According to mBJ, orthorhombic MgVO3 (space group Cmcm) (+2.4% (100) biaxial strain, out-of-plane dimension fixed) has a maximum spin magnetic moment on a single atom of 0.924 μ_B. At the mBEEF level, monoclinic V4Cd5O12 (space group C2/c) (keeping the V4Mn5O12 lattice) shows a maximum spin magnetic moment on a single atom of 1.878 μ_B. According to LDA (VWN), tetragonal MnCdS2 (space group P-4m2) (remark: not the ground state) has a maximum spin magnetic moment on a single atom of 4.090 μ_B. At the DFT (PBEsol) level, Fe2P2O7 (space group C2/m) (+0.5% uniaxial strain along [010]) shows a maximum spin magnetic moment on a single atom of 3.604 μ_B, a strain energy of 0.044 meV per atom and a uniaxial stress (tension positive) of 0.521 GPa. Measurements on unstrained CsMnBr3 (P63/mmc) find an ordered moment of 3.3 μB (for Mn, extrapolated to 0 K, by neutron scattering). According to DFT (r2SCAN), hexagonal CsMnBr3 (space group P6_3/mmc) ((0001)-plane biaxial strain: +1%) (remark: not the ground state) has a maximum spin magnetic moment on a single atom of 4.601 μ_B, a μ_orb of the most magnetic element of 0.013 μ_B, a strain energy of 0.688 meV per atom and a mean in-plane stress σ∥ (positive = tensile) of 0.321 GPa. According to hybrid DFT (HSE06), rhombohedral KGdTe2 (space group R-3m) has a maximum spin magnetic moment on a single atom of 6.887 μ_B. According to r²SCAN+rVV10, C10H22MnN4O16P4 (space group P-1) (at 5 GPa) has a maximum spin magnetic moment on a single atom of 4.343 μ_B. As measured, CoPd3 (alloy, Fm-3m) has an ordered moment of 2 μB (for Co, neutron diffuse scattering). At the r²SCAN+rVV10 level, CoPd3 (space group P4/nmm) (remark: doubtful) shows a maximum spin magnetic moment on a single atom of 2.043 μ_B. At the DFT (r2SCAN) level, CuOF (space group C2/m) (on the lattice of AgOF) shows a maximum spin magnetic moment on a single atom of 0.444 μ_B. At the DFT (r2SCAN) level, cubic Mo3Fe (space group Pm-3n) shows a maximum spin magnetic moment on a single atom of 2.607 μ_B, a Poisson's ratio (Voigt–Reuss–Hill average) of 0.300, a longitudinal sound velocity vl (polycrystalline) of 6.271 km s⁻¹, a polycrystalline transverse sound velocity of 3.350 km s⁻¹ and a Debye temperature from elastic wave velocities of 454.6 K. At the DFT (r2SCAN) level, tetragonal Ba2ScFeO6 (space group P4/mmm) (uud spin arrangement) shows a maximum spin magnetic moment on a single atom of 2.759 μ_B. According to hybrid DFT (HSE06), Li2CrBr5 (space group Cm) has a maximum spin magnetic moment on a single atom of 3.025 μ_B. According to revTPSS, tetragonal Y2NiSnO6 (space group P4/mmm) (remark: doubtful) has a maximum spin magnetic moment on a single atom of 1.442 μ_B. At the hybrid DFT (HSE06) level, tetragonal BaLuCuFeO5 (space group P4mm) (-0.75% axial strain in the [110] direction) (remark: not the ground state) shows a maximum spin magnetic moment on a single atom of 4.142 μ_B. According to hybrid DFT (HSE06), trigonal NiRe2O8 (space group P-3) (ferromagnetic alignment) has a maximum spin magnetic moment on a single atom of 1.746 μ_B. At the hybrid DFT (HSE06) level, Mo3InO9 (space group P6mm) (+3.6% uniaxial strain along [0001], other dimensions held) shows a maximum spin magnetic moment on a single atom of 0.356 μ_B. According to revTPSS, cubic CdCoAl4O8 (space group F-43m) has a maximum spin magnetic moment on a single atom of 2.580 μ_B. According to r²SCAN+rVV10, monoclinic Nb3NiO8 (space group Cm) (keeping the V3NiO8 lattice) (remark: doubtful: a control may not isolate what it is meant to, or may not be quite as described) has a maximum spin magnetic moment on a single atom of 1.271 μ_B. At the optB86b-vdW+SOC level, tetragonal BaCeCo2O6 (space group P4/mmm) (remark: doubtful) shows a maximum spin magnetic moment on a single atom of 0.802 μ_B. Experimentally, RbMnCl3 (phase not stated) has an ordered moment of 3.9 μB (for Mn, 4.2 K, from (100)+(003)+(101) magnetic lines, neutron diffraction). According to PBEsol+U, tetragonal RbMnCl3 (space group P4/mbm) (ferromagnetic alignment) has a maximum spin magnetic moment on a single atom of 4.609 μ_B. In the lab, NiSb2O6 (P42/mnm) at ambient pressure shows an ordered moment of 1.6 μB (for Ni, 1.5 K, neutron powder diffraction). At the hybrid DFT (HSE06) level, rosiaite-type NiSb2O6 (space group P-31m) (at 6 GPa) shows a maximum spin magnetic moment on a single atom of 1.769 μ_B. At the r²SCAN+rVV10 level, Sn2NiF6 (space group P-3) (spins alternating (10-11) planes) shows a maximum spin magnetic moment on a single atom of 1.747 μ_B and an E − E(FM start) of -0.60 meV per Ni atom. According to PBE+U, tetragonal Rb3MnFe2F9 (space group P4/mmm) has a maximum spin magnetic moment on a single atom of 4.680 μ_B. According to DFT (r2SCAN), tetragonal copper nitroprusside (FeCuC5N6O) ((110)-plane biaxial strain: +1.6%) has a maximum spin magnetic moment on a single atom of 0.708 μ_B, a strain energy of 2.164 meV per atom and a mean in-plane stress σ∥ (positive = tensile) of 1.350 GPa.